With PBEsol, we obtain for wurtzite CdSe (P63mc) a mean atomic volume of 28.3 Å³/atom. Measurements on it find a volume of 28.05 Å³/atom (diffraction). Calculations on MoWFe2Pt4 (P4/mmm) (1 + 1 superlattice) with PBEsol yield a polycrystalline P-wave velocity of 5.144 km/s, a speed of sound (shear waves, polycrystal) of 2.877 km/s and a Debye temperature from elastic constants of 393.7 K. With r2SCAN, we obtain for LaZnAlGaGe (P4mm) (2 + 2 superlattice) a mean atomic volume of 20.0 Å³/atom. With PBEsol+DMFT, we obtain for CsRhS2 (R-3m) a long-time d-shell moment in the paramagnet (maximum over sites) of 0.018 μB and a maximum equal-time d-shell moment of 1.171 μB. With EAM (force field), we obtain for Ni2Pd2Au (Pmmm) (1/1 superlattice) a mean atomic volume of 13.9 Å³/atom. With vdW-DF-cx, we obtain for Nb6GaPt (Pm-3) an average DOS within approximately ±0.4 eV of the Fermi level of 1.179 states/eV per atom. With PET-OMat-S (machine-learned potential), we obtain for Pt2Mo-type VNi2 a ΔEf of -0.23 eV atom⁻¹. With r2SCAN, we obtain for a nanosheet of PbSnSe2 (bilayer, 180° twist, Pb on top of Se) (remark: doubtful) a work function Φ of 5.39 eV. Calculations on a nanosheet of MnSeTe (double layer, interlayer rotation 180°, Se–Se eclipsed across the interface) with mTASK yield an average DOS within approximately ±0.2 eV of the Fermi level of 0.370 states/eV per atom, a spin polarization near the Fermi level of 75.87 % and a largest single-site spin moment (m_max) of 4.006 μB. Calculations on α-Ti (P63/mmc) with PBEsol yield an average DOS within approximately ±0.4 eV of the Fermi level of 1.293 states/eV per atom. With LDA (VWN), we obtain for Sc3C (R-3m) an average DOS within approximately ±0.4 eV of the Fermi level of 1.181 states/eV per atom. With PBEsol, we obtain for Y3ZrIr2Rh2 (P4/mmm) (4/4 superlattice) (remark: doubtful: differences from other cells or methods may come from unequal k-meshes, smearings or other settings) an average DOS within approximately ±0.4 eV of the Fermi level of 0.483 states/eV per atom. Calculations on FeNiGe2 (P6/mmm) (2/2 superlattice) with PET-OMat-S (machine-learned potential) yield a mean atomic volume of 14.3 Å³/atom. Calculations on Zr2TaVN2 (P4mm) with PBEsol+DMFT yield a calculated Eg of 0.00 eV. With rVV10, we obtain for a nanosheet of SiS2 (untwisted bilayer, S over a subsurface S site of the other layer) an E_vac − E_VBM of 6.62 eV. Calculations on TiNbCoNiCu2 (P-3m1) (2/2 superlattice) with rev-vdW-DF2 (remark: doubtful: it includes the strain energy of another functional's geometry) yield a ΔEf of -0.09 eV atom⁻¹. Calculations on a nanosheet of HfBiTe with rev-vdW-DF2 yield an average DOS within approximately ±0.2 eV of the Fermi level of 0.484 states/eV per atom. With PBEsol, we obtain for InBiV2O8 (P2/c) (2/2 superlattice) a mean atomic volume of 11.7 Å³/atom. With r2SCAN, we obtain for Zr3AlB (Pm-3m) a ΔEf of -0.43 eV atom⁻¹. Calculations on LiLa2AuO2TeS (Pmm2) (1/1 superlattice) with MACE-MPA-0+D3(BJ) (machine-learned potential) yield a bulk modulus B of 67 GPa. Calculations on CoZnGe (Amm2) with PBEsol yield a mean atomic volume of 14.3 Å³/atom. With optPBE-vdW, we obtain for TiCoGe (Pnma) (remark: doubtful: it includes the strain energy of another functional's geometry) a ΔEf of -0.58 eV atom⁻¹. Calculations on BaAu3Ga (I4mm) with LDA yield an average DOS within approximately ±0.4 eV of the Fermi level of 0.428 states/eV per atom. With PBEsol, we obtain for IrCoGe (P4/nmm) a ΔEf of -0.09 eV atom⁻¹.